DFT-HSE06 run on delafossite LaCuO2 [No. 166], vanadium-for-Cu substitution, on 1 of 8 sublattice sites finished: calculated largest energy gap near the Fermi level = 1.161 eV, calculated E_LUMO − E_HOMO = 1.161 eV, net spin magnetization integrated over the cell = 2 Bohr magnetons
BEEF-vdW run on Co1 Mn1 Ni2 Pt2 [No. 10], (001) surface, 12.7-Å-thick slab finished: electron work function = 5.1 eV
TASK run on F6 In1 Li1 Rb2 [No. 225], neutral missing Rb atom (VRb), simulation box of 40 atoms finished: net spin magnetization integrated over the cell = 1 Bohr magnetons, largest local magnetic moment (spin contribution) = 0.045 Bohr magnetons
DFT-PBEsol run on Fe1 Mg2 Rh4 Zr1 [No. 123] finished: lattice parameter a = 4.363 Å, unit-cell parameter c = 6.215 Å, mass per unit volume = 8.523 g/cm³, nearest-neighbor distance averaged over all atoms = 2.657 Å, mean Zr–neighbor distance (8 nearest neighbors) = 2.722 Å
DFT-r2SCAN run on Nb5 W3 [No. 123], neutral missing W atom (VW) (site 1 of 2), simulation box of 32 atoms finished: density of states within about 0.4 eV of the Fermi energy = 0.871 states/eV per atom
DFT-r2SCAN run on PdCu2Al3 [P4/mmm] finished: calculated bandgap = 0.0 eV
AM05 run on Pb1 Pd3 [No. 166] finished: average volume per atom = 17 Å³ per atom [expt.: Pb1 Pd3 (Pm-3m): volume 16.16 Å³/atom (diffraction)]
MACE-MPA-0 (machine-learned potential) run on Ga2 N7 Sc5 [No. 12] finished: formation energy = -1.4 eV/atom
DFT-HSE06 run on Au1 Ca2 Cu3 Ge4 [No. 115], neutral Cu-on-Ge antisite (CuGe) (site 3 of 3), simulation box of 30 atoms finished: density of states within about 0.4 eV of the Fermi energy = 0.326 states/eV per atom
DFT-PBEsol run on Al5 Ni1 Sc3 [No. 189] finished: density of states within about 0.2 eV of the Fermi energy = 0.363 states/eV per atom, Hill-averaged shear modulus G_H = 69.46 GPa, Young's modulus (Voigt–Reuss–Hill average) = 168.2 GPa, second-order elastic constant C11 = 177.5 GPa, second-order elastic constant C12 = 51.75 GPa, second-order elastic constant C13 = 65.81 GPa
DFT-r2SCAN run on In1 Nb1 Ti2 [No. 225] finished: lattice parameter a = 6.595 Å
DFT-HSE06 run on WC-type ZrSe, (11-20) surface, 15.9-Å-thick slab finished: calculated bandgap = 0.3 eV
DFT-HSE06 run on 1T-platinum disulphide, Fe-for-Pt substitution (FePt), 16.7% Fe doping (remark: doubtful: the moment doesn't fit the electron count, so bands are partly filled on this k-mesh) finished: calculated largest energy gap near the Fermi level = 0.853 eV, calculated E_LUMO − E_HOMO = 0.000 eV, net spin magnetization integrated over the cell = 1.5 Bohr magnetons, largest local magnetic moment (spin contribution) = 1.460 Bohr magnetons [expt.: undoped PtS2 (P-3m1): band gap 0.95 eV]
sX-LDA run on Hf1 Pd2 Si2 [No. 139], (100) surface, 7.8-Å-thick slab finished: density of states within about 0.2 eV of the Fermi energy = 0.447 states/eV per atom
HSEsol run on Mg2BrI3 [Pm], sheet, 1 layer finished: electron affinity (EA) = 2.4 eV
DFT-r2SCAN run on Al4 La1 Y5 [No. 123], (101) surface, 10.5-Å-thick slab finished: surface energy = 1.3 J/m²
TM run on Al4 Cu3 Mn1 [No. 123], neutral missing Mn atom (VMn), supercell size: 32 atoms, reference: pure elements (remark: doubtful: it includes the strain energy of another functional's geometry) finished: defect formation energy = 1.7 eV
DFT-r2SCAN run on CaCuF5 [C2/c] (remark: not the ground state; doubtful) finished: calculated E_LUMO − E_HOMO = 0.511 eV
DFT-PBEsol run on Rb2NaLaF6 [I4/m], (100) surface, 6.3 Å film finished: valence band maximum below the vacuum level = 7.1 eV
DFT-PBEsol run on Ca5 Cd1 Cu2 [No. 140], neutral missing Cu atom (VCu), supercell size: 32 atoms, reference: pure elements finished: defect formation energy = 0.6 eV
r2SCAN+SOC run on Cu1 Nb1 Ru2 Ta2 [No. 99], (110) surface, 6.4-Å-thick slab (remark: doubtful: it includes the strain energy of another functional's geometry) finished: surface energy = 2.3 J/m²
r2SCAN+D3(BJ) run on Ca1 In1 Zn1 [No. 62], Si-for-In substitution (SiIn), on 1 of 8 sublattice sites finished: ΔE_sub = 0.2 eV
SCAN+rVV10 run on Po1 Se3 [No. 229], (001) surface, 14.7-Å-thick slab finished: density of states within about 0.2 eV of the Fermi energy = 0.581 states/eV per atom
BEEF-vdW run on Co1 Ge1 Hf1 [No. 129], Ga-for-Ge substitution (GaGe), on 1 of 8 sublattice sites finished: ΔE_sub = 0.6 eV
OFR2 run on Cu1 Mo1 Ti1 [No. 129], (100) surface, 7.8-Å-thick slab finished: density of states within about 0.2 eV of the Fermi energy = 0.978 states/eV per atom
optPBE-vdW run on In3 N2 P1 [No. 1], Si-for-N substitution (SiN) (site 2 of 4), on 1 of 16 sublattice sites (remark: doubtful) finished: ΔE_sub = 1.4 eV
HSEsol run on Ba1 La5 Sb6 [No. 12], (010) surface, 13.9-Å-thick slab (remark: doubtful: it includes the strain energy of another functional's geometry) finished: surface energy = 1.0 J/m²
PET-MAD-S 1.6 (machine-learned potential) run on Mo1 Te8 Ti1 W2 [No. 25], Sb-for-Ti substitution (SbTi), on 1 of 4 sublattice sites (remark: doubtful: it includes the strain energy of another functional's geometry) finished: ΔE_sub = 3.7 eV
DFT-r2SCAN run on As3 Cu4 Ge1 Sr2 [No. 115], neutral missing Sr atom (VSr), supercell size: 30 atoms, reference: pure elements finished: defect formation energy = 3.8 eV
PET-OMat-S (machine-learned potential) run on B1 Mg2 N3 Zn1 [No. 194], Li-for-Zn substitution (LiZn), on 1 of 6 sublattice sites finished: ΔE_sub = 0.3 eV
DFT-HSE06 run on Co4 Mn3 Ni5 [No. 38], neutral missing Mn atom (VMn) (next to 6 Co and 6 Ni), simulation box of 24 atoms finished: density of states within about 0.4 eV of the Fermi energy = 0.312 states/eV per atom, spin polarization near the Fermi level = -29.16 %, net spin magnetization integrated over the cell = 40.79 Bohr magnetons, largest local magnetic moment (spin contribution) = 3.792 Bohr magnetons
DFT-PBEsol run on delafossite copper indium oxide [No. 166], Bi-for-Cu substitution (BiCu), on 1 of 7 sublattice sites (remark: doubtful) finished: ΔE_sub = 0.8 eV